{"formula": "Na2PdH6", "sg": "Fm-3m, no. 225", "case": "uniaxially strained by +2% along [001]", "xc": "r2SCAN", "total energy per atom referenced to zero strain [meV atom⁻¹]": 0.504, "axial stress under uniaxial loading (tensile positive) [GPa]": 0.759}
{"formula": "PdPtNi2GeSi", "sg": "P4mm, no. 99", "case": "uniaxially strained by -2.4% along [110]", "xc": "r2SCAN", "a [Å]": 3.543, "unit cell dimension c [Å]": 6.175, "calculated density [g cm⁻³]": 11.13, "nearest-neighbor distance averaged over all atoms [Å]": 2.347, "shortest Pt–neighbor distance in the first coordination shell [Å]": 2.477, "longest Pt–X distance (X = first-shell neighbor) [Å]": 3.049}
{"formula": "Zr2SiAsTe2", "sg": "P-4m2, no. 115", "case": "(001) biaxial strain, ε = +0.75%", "xc": "HSE06+D3(BJ)", "calculated band-gap energy [eV]": 0.00}
{"formula": "MgZnC2N4", "sg": "R-3m, no. 166", "case": "2/2 superlattice", "xc": "HSE06", "calculated band-gap energy [eV]": 3.92}
{"formula": "Mo2GeSn", "sg": "R-3m, no. 166", "xc": "HISS", "calculated band-gap energy [eV]": 0.00}
{"formula": "HfTa4", "sg": "C2/m", "experimental value": "Ta0.8Hf0.2 (alloy, Im-3m): Debye temperature = 256.2 K (calorimetric, low-temperature specific heat)", "xc": "MACE-MPA-0 (machine-learned potential)", "shear modulus (VRH average) [GPa]": 25.63, "E_Hill [GPa]": 73.12, "Poisson's ratio from the Hill-averaged bulk and shear moduli": 0.426, "longitudinal sound speed in the polycrystalline material [km s⁻¹]": 3.564, "vt (polycrystal) [km s⁻¹]": 1.276, "θD from elastic constants [K]": 161.7}
{"formula": "Ba2IrH5", "sg": "I4mm, no. 107", "xc": "HSE12s", "remark": "doubtful", "electron effective mass [m0]": 0.86}
{"formula": "Hf2MoRu", "sg": "P4/mmm, no. 123", "xc": "PBEsol", "remark": "without LO-TO splitting", "maximum zone-center phonon frequency (no LO-TO splitting) [cm-1]": 206}
{"formula": "BaInBO3F2", "sg": "P63/m, no. 176", "xc": "r2SCAN", "electron effective mass [m0]": 0.51}
{"formula": "Ga2Al3N5", "sg": "Imm2, no. 44", "case": "under an applied pressure of 15 GPa", "xc": "r2SCAN", "longest N–X distance (X = first-shell neighbor) [Å]": 1.921, "change in cell volume [%]": -6.189}
{"formula": "KCaClBr2", "sg": "Cmcm, no. 63", "xc": "r²SCAN+D3(BJ)", "average high-frequency dielectric constant": 2.839, "directionally averaged long-wavelength refractive index": 1.685}
{"formula": "MgZr3N", "sg": "Pmmm, no. 47", "case": "(100) biaxial strain, ε = -1.2%", "xc": "r2SCAN", "lowest ω_opt(Γ) (< 0 if imaginary) [cm-1]": 139.3}